DFT results

With WC, we obtain for Sr2PdO3 in Immm a volume of 14.9 Å³/atom. Experiment gives Sr2PdO3 (Immm) a volume of 15.05 Å³/atom (diffraction).

With r2SCAN, we obtain for Ga2S3 in C2/m a volume of 19.5 Å³/atom. As measured, Ga2S3 (Cc) has a volume of 21.34 Å³/atom (294 K, diffraction).

With AM05, we obtain for wurtzite CdSe a volume of 28.7 Å³/atom. Experimentally, it has a volume of 28.05 Å³/atom (diffraction).

With optB88-vdW, we obtain for AlB2-type HfB2 in P6/mmm a volume of 9.9 Å³/atom. As measured, it has a volume of 9.90 Å³/atom (diffraction).

With PBE+D4, we obtain for fcc Al (biaxial ε_∥ = -1.5%, (001) plane) (remark: doubtful: the k-mesh, or the interpolation on it, may be too coarse) a volume of 15.6 Å³/atom. As measured, unstrained Al (Fm-3m) has a volume of 16.60 Å³/atom (diffraction).

Calculations on TaN in P6_3/mmc with r2SCAN yield a volume of 10.7 Å³/atom. Measurements on it find a volume of 9.89 Å³/atom (diffraction).

With PET-OMAD-S (machine-learned potential), we obtain for fcc Ir in Fm-3m (pressurized to 4 GPa) a volume of 13.9 Å³/atom. Measurements on Ir (Fm-3m) at ambient pressure find a volume of 14.15 Å³/atom (diffraction).

Calculations on ZrTiSi in R3m with LDA yield a volume of 18.5 Å³/atom.

Calculations on InSbNAs in P3m1 with r2SCAN yield a volume of 22.6 Å³/atom.

Calculations on hcp Sc with PBEsol yield a volume of 23.6 Å³/atom. In experiments on it, the volume is 24.97 Å³/atom (diffraction).

Calculations on Hf2Ge in I4/mcm with PBEsol yield a volume of 18.8 Å³/atom.

Calculations on cubic ReO3 with LDA yield a volume of 13.0 Å³/atom. Experiment gives ReO3 (Pm-3m) a volume of 13.02 Å³/atom (diffraction).